Calculated properties

cubic V4N (Pm-3m, No. 221) was studied in DFT (PBE), where its energy of formation equals -0.45 eV per atom.
Within DFT (PBE), tetragonal K2AuInI6 (P4/mmm, No. 123) (P = 2 GPa) is found to have a change in volume of -7.733 %.
Within GW (G0W0@PBE), trigonal KNaCl2 (P-3m1, No. 164) (+0.75% biaxial strain parallel to (0001)) is found to have a calculated band gap of 7.80 eV.
Within Stillinger-Weber (force field), tetragonal Zn3STe2 (I-4m2, No. 119) is found to have a bulk modulus of 77 GPa.
rhombohedral HgCdTe2 (R3m, No. 160) was studied in DFT (r2SCAN), where its volume equals 35.4 Å³ per atom.
monoclinic Cs2Na2Sb2O5 (Cm, No. 8) (+2% biaxial strain parallel to (010)) was studied in DFT (PBE), where its volume equals 26.7 Å³ per atom.
Within Stillinger-Weber (force field), a two-dimensional crystal of WSeTe (ε_biax = -1% in plane) is found to have a lowest optical phonon at the zone centre (negative if imaginary) of 131.1 cm⁻¹.
Within DFT (PBEsol), tetragonal SrAl2HfO6 (P4/mmm, No. 123) is found to have a bulk modulus of 208 GPa.
Within revTPSS, hexagonal MoAs (P63/mmc, No. 194) is found to have a density of states within about 0.2 eV of the Fermi level of 0.477 states/eV per atom and a mean Fermi velocity of 5.529 10⁵ m/s.
Within PBE+D4, beta-Si3N4 (P63/m, No. 176) (remark: doubtful: it includes the strain energy of another functional's geometry) is found to have an energy relative to the P31c structure of -5.40 meV/atom.
Within DFT-LDA, rhombohedral Zr3Mo3Bi2 (R32, No. 155) is found to have a density of states within about 0.2 eV of the Fermi level of 0.645 states/eV per atom.
Within rev-vdW-DF2, Ge3Ga2Te6 (R3m) (+3% biaxial strain in the (0001) plane, other dimensions held) is found to have a mean distance to the nearest neighbour of 2.861 Å, a shortest distance from Te to its first shell of neighbours of 2.837 Å and a longest distance from Te to its first shell of neighbours of 3.042 Å.
NbSSe (R3m) (-1.6% biaxial strain in the (0001) plane) was studied in PBE+D3(BJ), where its strain normal to the (0001) plane equals 0.389 %.
monoclinic WMo6CrN8 (Pm, No. 6) was studied in DFT-LDA, where its shortest distance from N to its first shell of neighbours equals 2.048 Å and its longest distance from N to its first shell of neighbours equals 2.206 Å.
Within DFT (PBE), rhombohedral InGa3P4 (R3m, No. 160) (under biaxial strain of +2.4% in the (11-20) plane, other dimensions fixed) is found to have a calculated smallest direct gap of 0.676 eV.
Within MACE-MPA-0 (machine-learned potential), orthorhombic Ni3Cu3Sn2 (Pmm2, No. 25) is found to have a lowest optical phonon at the zone centre (negative if imaginary) of 94.62 cm⁻¹.
Within DFT-LDA, orthorhombic PdPtNi6 (Pmm2, No. 25) (remark: doubtful: it includes the strain energy of another functional's geometry) is found to have an energy of formation of 0.02 eV per atom.
rhombohedral TiTaCSi (R3m, No. 160) (P = 6 GPa) was studied in SevenNet-0 (machine-learned potential), where its volume equals 13.0 Å³ per atom.
Within DFT (r2SCAN), monoclinic Zr2SiGe (C2/m, No. 12) is found to have an energy of formation of -0.61 eV per atom.
Within r2SCAN+D3(BJ), MoReS4 (R3m) (at 3 GPa) is found to have a volume of 16.9 Å³ per atom.
Experimentally, Ga3AlN4 (alloy, P63mc) has a band gap of 3.95 eV (film, 106 nm, 300 K, spectroscopic ellipsometry). rhombohedral Ga3AlN4 (R-3m, No. 166) (-0.75% biaxial strain parallel to (0001)) was studied in DFT (PBE), where its calculated smallest direct gap equals 1.512 eV.
Within PW91, monoclinic Zr2TiN3 (P2/m, No. 10) is found to have a density of states within about 0.4 eV of the Fermi level of 0.386 states/eV per atom.
Measurements on NbC (Fm-3m) find a volume of 11.16 Å³/atom (diffraction). Within DFT (PBE), rock-salt NbC (Fm-3m, No. 225) is found to have a volume of 11.2 Å³ per atom.
Within DFT (r2SCAN), hexagonal Gd2O3 (P-3m1, No. 164) is found to have an elastic constant C44 of 79.72 GPa and a largest spin moment on one atom of 6.837 μB.
Within DFT (r2SCAN), NbBi2O6 (Pbca) (at 10 GPa) is found to have a longest distance from Bi to its first shell of neighbours of 2.661 Å and a change in volume of -10.91 %.
Within DFT (PBE), monoclinic W2MoReTe8 (Pm, No. 6) (-1.6% biaxial strain parallel to (001)) is found to have a calculated band gap of 0.00 eV.
rhombohedral Pb3Sn2S2Se3 (R3m, No. 160) (+1.5% biaxial strain parallel to (001)) was studied in MACE-MPA-0 (machine-learned potential), where its energy relative to the unstrained cell equals 0.976 meV/atom and its mean in-plane stress, positive in tension equals 0.435 GPa.
Within r2SCAN+rVV10, monoclinic In5P3Sb2 (Cm, No. 8) is found to have a volume of 28.9 Å³ per atom.
Within DFT (r2SCAN), half-Heusler ScPtSb (F-43m) is found to have a bulk modulus of 124 GPa.
LuSc2F9 (Cmmm) was studied in DFT (PBE) (remark: doubtful), where its mean electron mass equals 2.59 electron masses.
Within BLYP, wolframite-type ScTaO4 (P2/c) is found to have a volume of 12.2 Å³ per atom.
CoNi2Si6 (Immm) (-1.5% biaxial strain in the (001) plane) was studied in MACE-MPA-0 (machine-learned potential), where its energy relative to the unstrained cell equals 5.680 meV/atom and its mean in-plane stress, positive in tension equals -4.730 GPa.